Benchmark for half-Heusler LaPtBi (F-43m)

Lattice constant a: calculated: r2SCAN 6.938 Å; PBEsol 6.866 Å; LDA 6.812 Å; PBE 6.968 Å | experiment: 6.867 Å